DFT results

When unstrained BaSi2 (P6/mmm) is measured, the volume is 26.87 Å³/atom (diffraction).
Task: estimate the r2SCAN result for barium disilicide (P6/mmm, No. 191) (-1% strain applied along the [11-20] axis).
Answer: cell volume per atom 25 Å³ per atom

Q: What does PET-OMat-S (machine-learned potential) give for BaSb<sub>2</sub>Al<sub>2</sub>O<sub>7</sub> (R32, No. 155)?
A: The cell volume per atom is 18 Å³ per atom.

Q: What does HSE12s give for Cd2Fe3Si (R-3m) (+2.4% biaxial strain in the (0001) plane)?
A: The cell volume per atom is 17 Å³ per atom.

Task: estimate the HSE06 result for MgPb<sub>2</sub>As<sub>2</sub> (C2/m, No. 12).
Answer: cell volume per atom 27 Å³ per atom

Task: estimate the r²SCAN+rVV10 result for Mg<sub>4</sub>STe<sub>2</sub>Se (Pm, No. 6).
Answer: cell volume per atom 28 Å³ per atom

Q: What does PBEsol give for rubidium aluminum molybdate (P-3m1, No. 164)?
A: The cell volume per atom is 17 Å³ per atom.

Task: estimate the r2SCAN result for La<sub>2</sub>GeMoO<sub>8</sub> (I-4, No. 82) (under biaxial strain of +1.6% in the (001) plane).
Answer: cell volume per atom 14 Å³ per atom

Task: estimate the HSE06 result for PtPdPb (C2/m, No. 12).
Answer: cell volume per atom 18 Å³ per atom

Task: estimate the HSE06 result for LiCuS (Cmcm).
Answer: cell volume per atom 15 Å³ per atom

Task: estimate the PBEsol result for ZnHg<sub>2</sub>Te<sub>3</sub> (I2<sub>1</sub>2<sub>1</sub>2<sub>1</sub>, No. 24).
Answer: cell volume per atom 29 Å³ per atom

Task: estimate the r2SCAN result for HfZrNi2 (Amm2).
Answer: cell volume per atom 16 Å³ per atom

Q: What does LDA give for SnGeSi<sub>4</sub> (Imm2, No. 44)?
A: The cell volume per atom is 22 Å³ per atom.

Q: What does PET-OMat-S (machine-learned potential) give for ZrCoAs (F-43m) (+2.4% biaxial strain in the (001) plane)?
A: The cell volume per atom is 17 Å³ per atom.

Q: What does PET-OMat-S (machine-learned potential) give for LaPd2Al (R-3m)?
A: The cell volume per atom is 21 Å³ per atom.

Task: estimate the PBEsol result for Sr<sub>3</sub>Ga<sub>2</sub>O<sub>6</sub> (I4/mmm, No. 139).
Answer: cell volume per atom 13 Å³ per atom

Q: What does PBEsol give for BaLaCu<sub>2</sub>As<sub>2</sub> (P-3m1, No. 164)?
A: The cell volume per atom is 22 Å³ per atom.

Q: What does r2SCAN give for Fr<sub>2</sub>TlGaCl<sub>6</sub> (Fm-3m, No. 225)?
A: The cell volume per atom is 32 Å³ per atom.

Q: What does PBEsol give for ScAlNb<sub>2</sub>O<sub>8</sub> (P2, No. 3)?
A: The cell volume per atom is 11 Å³ per atom.

Task: estimate the HSE06 result for Cs<sub>2</sub>TlInBr<sub>4</sub> (P2/m, No. 10).
Answer: cell volume per atom 44 Å³ per atom

When unstrained MgAl2O4 (Fd-3m) is measured, the volume is 9.45 Å³/atom (diffraction).
Q: What does PET-OMAD-S (machine-learned potential) give for MgAl2O4 spinel (Fd-3m) (-1% biaxial strain in the (110) plane)?
A: The cell volume per atom is 9 Å³ per atom.

Q: What does r2SCAN give for MgLa<sub>2</sub>HfO<sub>6</sub> (R-3, No. 148)?
A: The cell volume per atom is 13 Å³ per atom.

Q: What does r2SCAN give for zinc-blende SiGe (under biaxial strain of -1.2% in the (110) plane)?
A: The cell volume per atom is 21 Å³ per atom.

As measured, HfPt3 (P63/mmc) has a volume of 15.83 Å³/atom (diffraction).
Task: estimate the HSE06 result for L12 HfPt<sub>3</sub>.
Answer: cell volume per atom 16 Å³ per atom

Experimentally, unstrained Au3In (Pmmn) has a volume of 17.98 Å³/atom (diffraction).
Task: estimate the r2SCAN result for ε-Au<sub>3</sub>In (under biaxial strain of +0.75% in the (001) plane).
Answer: cell volume per atom 18 Å³ per atom

Task: estimate the r²SCAN+SOC result for IrPtGe (P-62m, No. 189).
Answer: cell volume per atom 15 Å³ per atom

Task: estimate the HSE06 result for Hg<sub>3</sub>Zn<sub>5</sub>S<sub>5</sub>Se<sub>3</sub> (P3m1, No. 156).
Answer: cell volume per atom 23 Å³ per atom

Q: What does PBEsol give for LaNi4Ga (Cmmm)?
A: The cell volume per atom is 14 Å³ per atom.

Q: What does vdW-DF-cx give for RuIr<sub>3</sub> (Pmmm, No. 47)?
A: The cell volume per atom is 14 Å³ per atom.

Task: estimate the PET-OMat-S (machine-learned potential) result for CuAlSiSe<sub>4</sub> (I-4, No. 82).
Answer: cell volume per atom 23 Å³ per atom

Q: What does r2SCAN give for SnGe<sub>3</sub>C<sub>2</sub> (P3m1, No. 156) (under biaxial strain of -0.8% in the (0001) plane)?
A: The cell volume per atom is 17 Å³ per atom.

Task: estimate the PET-OMAD-S (machine-learned potential) result for YSbS<sub>3</sub> (P2<sub>1</sub>/m, No. 11).
Answer: cell volume per atom 22 Å³ per atom

Q: What does HSE06+D3(BJ) give for Ag2ThBr6 (P-31m)?
A: The cell volume per atom is 29 Å³ per atom.